Computed values

Calculations on SrCaGaNbO6 [No. 82] with r2SCAN yield a formation energy of -3.00 eV per atom.

Calculations on SnSiO4 [F-43m] with PBE yield a calculated band gap of 3.01 eV.

Calculations on a sheet of ZnGa2Se4 with PBE yield an electron affinity of 4.51 eV.

With PBE, we obtain for B2 RuAl [Pm-3m] (+1.5% biaxial strain in the (001) plane) (remark: without LO-TO splitting) a highest zone-center phonon frequency of 302 cm⁻¹.

With PBE+D3(BJ), we obtain for Sn2S3Se [No. 8] a volume of 23.4 Å³ per atom.

When unstrained AgTlI2 (I4/mcm) is measured, the volume is 33.30 Å³/atom (diffraction). With PBEsol, we obtain for AgTlI2 [No. 140] (biaxially strained by -0.5% in the (001) plane) a volume of 31.7 Å³ per atom.

With rev-vdW-DF2, we obtain for CuSnO2 [No. 99] a volume of 15.5 Å³ per atom.

With r2SCAN+rVV10, we obtain for TaSnS4 [No. 187] a lowest optical phonon at the zone centre (negative if imaginary) of -62.29 cm⁻¹.